* Ti4Al5 (I4/mmm), (110) surface, 12.2 Å film: HISS calculated bandgap 0.00 eV
* Ta$_{6}$FeAlGa (P$\bar{6}$): MS-B86bl calculated bandgap 0.00 eV
* ReSn2NbSe8 (Cm): r2SCAN+rVV10 calculated bandgap 0.00 eV
* ScPbIO6 (P312), (11-20) surface, 10.7 Å film: HSEsol calculated bandgap 3.44 eV
* marrite (AgPbAsS$_{3}$), (001) surface plane, slab thickness = 3.6 Å: hybrid DFT (HSE06) calculated bandgap 2.37 eV
* In$_{2}$AlNP$_{2}$ (Imm2), (010) surface plane, slab thickness = 3.9 Å: r2SCAN+D3(BJ) calculated bandgap 0.88 eV
* Au2Ag12In5 (C2/m): DFT (PBEsol) calculated bandgap 0.00 eV
* Ta$_{4}$Cu$_{3}$ (P6/mmm): hybrid DFT (HSE06) calculated bandgap 0.00 eV
* Ti$_{3}$RhPt$_{2}$ (P4/mmm), (110) surface plane, slab thickness = 8.0 Å: HISS calculated bandgap 0.00 eV
* Ta$_{8}$Pt (Fmmm), (001) surface plane, slab thickness = 13.6 Å: HSE03 calculated bandgap 0.00 eV
* SrGa2Al (Pnma), (010) surface, 10.4 Å film: hybrid DFT (HSE06) calculated bandgap 0.00 eV
* copper indium sulfide (CuInS$_{2}$) (Pnma), (100) surface plane, slab thickness = 12.8 Å: HSE03+SOC calculated bandgap 1.63 eV [measured: bulk CuInS2 (chalcopyrite): band gap = 1.5 eV (direct, rounded value)]
* PdNi$_{4}$Cu$_{4}$ (I4/mmm), (001) surface plane, slab thickness = 5.3 Å: optPBE-vdW calculated bandgap 0.00 eV
* TaFeB$_{4}$ (P6/mmm), (11$\bar{2}$0) surface plane, slab thickness = 7.7 Å: hybrid DFT (HSE06) calculated bandgap 0.00 eV
* InGa4AlSb6 (Cm), (010) surface, 13.1 Å film: HISS+SOC calculated bandgap 1.27 eV
* ZrSnSSe$_{3}$ (Pm): HSE06+D3 calculated bandgap 1.33 eV
* magnesium cyanamide (MgCN$_{2}$) (I$\bar{4}$2d), (110) surface plane, slab thickness = 15.8 Å: vdW-DF2 (remark: doubtful: the cells may differ in a second way, such as a distortion that only some of them made, so their differences needn't come from the stated change) calculated bandgap 4.04 eV
* Ca2Mg6Y (P6/mmm), (11-20) surface, 13.6 Å film: hybrid DFT (HSE06) calculated bandgap 0.00 eV
* GdCo$_{2}$B$_{2}$ (I4/mmm): PBEsol+U calculated bandgap 0.00 eV
* Hf$_{2}$CuGe$_{2}$ (C2/m), (001) surface plane, slab thickness = 8.6 Å: hybrid DFT (HSE06) calculated bandgap 0.00 eV
* AgLiCdSiSe$_{4}$ (I$\bar{4}$): hybrid DFT (HSE06) calculated bandgap 2.13 eV
* ordered CoGa$_{0.75}$Al$_{0.25}$ (P4/mmm), (110) surface plane, slab thickness = 8.0 Å: DFT (PBEsol) calculated bandgap 0.00 eV
* stishovite (silica): DD-RSH-CAM calculated bandgap 9.65 eV [measured: optical gap = 8.75 eV (single crystal, 290 K, optical absorption threshold)]
* Sr$_{3}$Sn$_{2}$GeF$_{18}$ (Immm): HSE03 calculated bandgap 7.67 eV
* ScV$_{2}$Ga$_{4}$ (I4/mmm), (101) surface plane, slab thickness = 16.0 Å: DFT (r2SCAN) calculated bandgap 0.00 eV
* Li$_{2}$Ba$_{2}$ThS$_{5}$ (C2/m), (010) surface plane, slab thickness = 8.4 Å: DFT (PBEsol) calculated bandgap 2.01 eV
* YScNb$_{2}$O$_{8}$ (I$\bar{4}$): hybrid DFT (HSE06) calculated bandgap 5.09 eV
* Sr$_{3}$CaZr$_{4}$O$_{12}$ (P$\bar{4}$2m): TM calculated bandgap 3.82 eV
* BaGa$_{4}$ (I4/mmm), (100) surface plane, slab thickness = 11.3 Å: DFT (r2SCAN) calculated bandgap 0.00 eV
* BaIrIn$_{2}$ (R3m): DFT (PBEsol) calculated bandgap 0.00 eV
* SrTeF$_{6}$ (C2/m), (100) surface plane, slab thickness = 13.4 Å: hybrid DFT (HSE06) calculated bandgap 5.73 eV
* Ba$_{2}$AuP (Fm$\bar{3}$m), (110) surface plane, slab thickness = 16.5 Å: MS1 calculated bandgap 0.76 eV